Computed values

Within DFT-PBEsol, Li2PtF6 (Fm-3m) is found to have a calculated electronic band gap of 2.39 eV.

Within r2SCAN+rVV10, Zr3TaSe8 (P-3m1) is found to have a mean atomic volume of 24.8 Å³/atom.

Within SCAN+rVV10, AsS (Fm-3m) is found to have a mean atomic volume of 18.6 Å³/atom. As measured, AsS (P21/c) has a volume of 24.95 Å³/atom (293 K, diffraction).

Al5P2As3 (I-4m2) (at 2 GPa) was studied in DFT-r2SCAN, where its mean atomic volume equals 21.4 Å³/atom.